Sn substituting for In in InGa2AlO6 (space group R3) (1 in 4) was studied in GGA-PBEsol, where its unit cell dimension a equals 5.086 angstrom, its cell length c equals 13.62 angstrom, its average bond length at the dopant site (6 nearest neighbors) equals 2.170 angstrom and its lattice volume change on a per-atom basis equals 0.906 %.
monoclinic HfO₂ (space group P2₁/c) was studied in r²SCAN, where its unit cell dimension a equals 5.114 angstrom, its unit cell dimension b equals 5.182 angstrom and its cell length c equals 5.296 angstrom. In experiments on it, a = 5.116, b = 5.172, c = 5.295 Å (on the paper's own axes).
Mn substituting for Sc (site 3 of 3) in InSc3N4 (space group Pmm2) (under +2% of biaxial strain in the (001) plane ({10-10} on the underlying hexagonal axes), 1 in 12) was studied in GGA-PBE, where its unit cell dimension a equals 3.819 angstrom, its unit cell dimension b equals 4.669 angstrom, its cell length c equals 6.309 angstrom, its average bond length at the dopant site (5 nearest neighbors) equals 2.126 angstrom and its lattice volume change on a per-atom basis equals -0.663 %.
O-site P (P_{O}) (site 4 of 4) in ordered Sn₀.₇₅Ge₀.₂₅O₂ (space group Pmmm) (substitution level 1/16) was studied in GGA-PBEsol, where its unit cell dimension a equals 3.245 angstrom, its unit cell dimension b equals 6.680 angstrom, its cell length c equals 6.748 angstrom, its average bond length at the dopant site (3 nearest neighbors) equals 2.395 angstrom and its lattice volume change on a per-atom basis equals 5.544 %.
Ni₂YB₂C (space group I4/mmm) was studied in GGA-PBE, where its unit cell dimension a equals 3.545 angstrom, its cell length c equals 10.40 angstrom, its mass per unit volume equals 6.094 g cm⁻³, its ⟨dNN⟩ equals 1.861 angstrom and its shortest nearest-neighbor distance equals 1.494 angstrom. As measured, it has a = 3.52 Å (approximate).
Within GGA-PBE, B1 RbF is found to have a unit cell dimension a of 5.743 angstrom. Experimentally, it has a = 5.64 Å (298 K).
Within GGA-PBEsol, Pt substituting for Ag in Y2CoAgSb2 (space group R3m) (25% Pt) is found to have a unit cell dimension a of 4.541 angstrom, a cell length c of 22.33 angstrom, an average bond length at the dopant site (8 nearest neighbors) of 2.822 angstrom and a lattice volume change on a per-atom basis of -0.405 %.
Ti₂CSn MAX phase (at a (0001) biaxial strain of +1.6%, indices referred to the ordered structure's axes) was studied in GGA-PBEsol, where its unit cell dimension a equals 3.190 angstrom and its cell length c equals 13.51 angstrom. Experimentally, unstrained Ti2CSn (P63/mmc) has a = 3.163, c = 13.675 Å.